Task: estimate the DFT (LDA) result for CuAlF4 [P-43m] (at 4 GPa).
Answer: volume 12 Å³ per atom

Experimentally, unstrained HfN (Fm-3m) has a volume of 11.53 Å³/atom (diffraction).
Task: estimate the DFT (PBEsol) result for HfN [P63/mmc] (-1.5% uniaxial strain along [0001]).
Answer: volume 11 Å³ per atom

Task: estimate the DFT (r2SCAN) result for Cs2SiS3 [C2/m] (+2% uniaxial strain along [100]).
Answer: volume 34 Å³ per atom

Task: estimate the DFT (r2SCAN) result for MgHg2ZnTe4 [P-4m2] (+0.5% uniaxial strain along [001]).
Answer: volume 33 Å³ per atom

Q: What does PET-MAD-S 1.6 (machine-learned potential) give for SnSiGeO6 [P1] (+1.6% biaxial strain in the (010) plane)?
A: The volume is 15 Å³ per atom.

Task: estimate the PET-OMat-S (machine-learned potential) result for NpAsTe [P4/nmm].
Answer: volume 25 Å³ per atom

As measured, C10H8 (P21/c) has a volume of 9.51 Å³/atom (293 K, diffraction).
Task: estimate the rVV10 result for C10H8 [P21/c].
Answer: volume 9 Å³ per atom

Q: What does hybrid DFT (HSE06) give for FeSbSe [P21/c] (-2.4% biaxial strain in the (001) plane)?
A: The volume is 17 Å³ per atom.

Q: What does PET-OMat-S (machine-learned potential) give for TiRu5CoAl5 [I-4m2]?
A: The volume is 13 Å³ per atom.

Task: estimate the DFT (r2SCAN) result for La4IrO7 [C2/m] (-1.5% uniaxial strain along [010]).
Answer: volume 15 Å³ per atom

As measured, Ag2Se (P212121) has a volume of 19.80 Å³/atom (diffraction).
Q: What does WC give for Ag2Se [P-3m1]?
A: The volume is 20 Å³ per atom.

Q: What does CHGNet 0.3.0 (machine-learned potential) give for TaCoNi2 [Amm2]?
A: The volume is 12 Å³ per atom.

As measured, unstrained ZnS (16-layer polytype, P63mc) has a volume of 19.78 Å³/atom (diffraction).
Task: estimate the hybrid DFT (HSE06) result for 6H-ZnS [P63mc] (-2% biaxial strain in the (10-10) plane).
Answer: volume 19 Å³ per atom

Task: estimate the MACE-MPA-0 (machine-learned potential) result for SrAg2Te2 [I4/mmm].
Answer: volume 29 Å³ per atom

Q: What does PET-OMat-S (machine-learned potential) give for NiNa2CuO4 [P2/m]?
A: The volume is 11 Å³ per atom.

Task: estimate the DFT (r2SCAN) result for Sc6TaO12 [R-3].
Answer: volume 12 Å³ per atom

Q: What does DFT (PBEsol) give for LiZrNiIn [P4222]?
A: The volume is 16 Å³ per atom.

Task: estimate the MS1 result for Nb4Al3Mo2 [P-3m1].
Answer: volume 17 Å³ per atom

Q: What does PET-OMat-S (machine-learned potential) give for Mn3N2 [I4/mmm] (remark: not the ground state)?
A: The volume is 10 Å³ per atom.

Q: What does GFN1-xTB (tight binding) give for Pb5Se4Te [P-3m1]?
A: The volume is 34 Å³ per atom.

Measurements on LuAuSi (P-6m2) find a volume of 18.79 Å³/atom (diffraction).
Q: What does MS0 give for LuAuSi [P-6m2]?
A: The volume is 18 Å³ per atom.

Q: What does hybrid DFT (HSE06) give for Mg4Sn3 [Immm]?
A: The volume is 23 Å³ per atom.

Task: estimate the revTPSS result for ScAl2GaN4 [Cmmm].
Answer: volume 10 Å³ per atom

Task: estimate the DFT (r2SCAN) result for ordered Sn1.5Ge1.5Pb [R3m].
Answer: volume 32 Å³ per atom

As measured, HfCo3B2 (P6/mmm) has a volume of 10.27 Å³/atom (diffraction).
Q: What does hybrid DFT (HSE06) give for HfCo3B2 [P6/mmm]?
A: The volume is 10 Å³ per atom.

Q: What does r²SCAN-L give for TiV2C2 [Immm]?
A: The volume is 11 Å³ per atom.

Task: estimate the DFT (LDA) result for La2Cu2PbSn [P-6m2] (-0.8% biaxial strain in the (0001) plane).
Answer: volume 24 Å³ per atom

Task: estimate the SevenNet-0 (machine-learned potential) result for Pt2Ni3Pb4 [P3m1] (-1.5% biaxial strain in the (0001) plane).
Answer: volume 19 Å³ per atom

Task: estimate the DFT (r2SCAN) result for B8AsP3Sb4 [C2].
Answer: volume 15 Å³ per atom

Experimentally, unstrained CaH2 (Pnma) has a volume of 12.25 Å³/atom (150 K, diffraction).
Q: What does LAK give for CaH2 [Fm-3m] (-0.5% biaxial strain in the (001) plane)?
A: The volume is 13 Å³ per atom.

Task: estimate the r²SCAN+rVV10 result for HfTi2SnS8 [P3m1].
Answer: volume 21 Å³ per atom

Task: estimate the DFT (r2SCAN) result for Pt2CoNi9 [P4/mmm].
Answer: volume 11 Å³ per atom